Q: What does PET-MAD-S 1.6 (machine-learned potential) give for K₄HF₃ [Pm-3m] (remark: without LO-TO splitting)?
A: The ω_max(Γ) is 653 1/cm.

Task: estimate the PET-MAD-S 1.6+D3(BJ) (machine-learned potential) result for LiH₂I [P2₁/m] (+0.75% biaxial strain in the (001) plane).
Answer: atomic volume 19.1 A^3/atom

Task: estimate the r²SCAN result for Mn₂AgAl₃ [P4/mmm] (-4.5% uniaxial strain along [001]).
Answer: total magnetic moment per atom 0.97 Bohr magnetons per atom

Task: estimate the r²SCAN result for Mg₂HfO₄ [C2/m].
Answer: optical absorption threshold at 10 per micron 5.744 eV, optical reflectance for 589 nm light 8.443 %, refractive index at 589 nm 1.819, k (589 nm) 0.000, refractive index at 193 nm 2.471 and k (193 nm) 0.355

In the lab, Zr3O (R-3c) at ambient pressure shows a volume of 17.83 Å³/atom (diffraction).
Q: What does PET-MAD-S 1.6 (machine-learned potential) give for Zr₃O [P6₃22] (at 20 GPa)?
A: The atomic volume is 15.8 A^3/atom.

Q: What does rSCAN give for Ba₃Sc₂HfO₉ [P-3m1]?
A: The D(E) averaged from about 0.4 eV below to about 0.4 eV above EF is 0.799 states/eV per atom.

Task: estimate the HSE06+D3 result for C₄H₅NO₃ [P2₁2₁2₁] (at 4 GPa).
Answer: computed Eg 5.65 eV

Task: estimate the HISS result for Cu₃P [Pm-3m].
Answer: effective mass of electrons 0.29 m₀

Q: What does PBEsol+DMFT give for MoSi₃C₄ [Amm2] (at 6 GPa)?
A: The computed Eg is 0.00 eV.

In the lab, unstrained AgGaSe2 (chalcopyrite, I-42d) shows a band gap of 1.8 eV (298 K).
Q: What does HSE give for chalcopyrite AgGaSe2 [I-42d] (+3.38% shear strain between [001] and [110])?
A: The computed Eg is 1.44 eV.

Q: What does r²SCAN give for Ag₃P₁₁ [Cm]?
A: The effective mass of electrons is 0.51 m₀.

Task: estimate the OFR2 result for Fe₅Si [P-62m] (-0.5% biaxial strain in the (0001) plane).
Answer: D(E) averaged from about 0.2 eV below to about 0.2 eV above EF 1.066 states/eV per atom, spin polarization ratio near the Fermi energy 35.73 %, largest local magnetic moment (spin contribution) 1.191 μB, E_strain 0.998 meV/atom and mean biaxial stress (tension positive) -2.992 GPa

Task: estimate the GGA-PBEsol result for Bi₂TaAsO₈ [P2/c].
Answer: harmonic mean of the directional hole effective masses 0.976 m₀

Q: What does r²SCAN give for NiPd₈In₅ [Amm2]?
A: The D(E) averaged from about 0.4 eV below to about 0.4 eV above EF is 0.427 states/eV per atom.

Q: What does HSE06+D3(BJ) give for 1T-TiSe₂ (+0.75% uniaxial strain along [1-100])?
A: The D(E) averaged from about 0.2 eV below to about 0.2 eV above EF is 0.075 states/eV per atom.

Task: estimate the HSE result for LaSeO [Cmce] (on the lattice of LaSO).
Answer: computed Eg 1.40 eV

Q: What does rVV10 give for NbMoWReSe₈ [Pmm2]?
A: The formation enthalpy is -0.48 eV/atom.

Task: estimate the rVV10 result for C₇H₃IN₄ [P2₁].
Answer: lowest optical-branch frequency at the BZ center (negative for an imaginary mode) 36.26 1/cm

Task: estimate the MS0 result for Ba2CaAs2 [Ibam].
Answer: harmonic mean of the directional hole effective masses 0.402 m₀

Q: What does GGA-PBEsol give for Zr5Zn [P4/mmm]?
A: The formation enthalpy is -0.08 eV/atom.

Task: estimate the GGA-PBEsol result for Hf₅Zn₃ [P4/mmm].
Answer: atomic volume 18.6 A^3/atom

Task: estimate the PET-OMat-S (machine-learned potential) result for LuScTe2 [P-3m1].
Answer: incompressibility 63 GPa

Task: estimate the GGA-PBEsol result for WV₃O₈ [Immm].
Answer: total magnetic moment per atom 0.38 Bohr magnetons per atom

As measured, MgO (Fm-3m) has a band gap of 7.7 eV (direct, optical).
Q: What does optB88-vdW give for B2 MgO?
A: The computed minimum vertical band gap is 3.046 eV.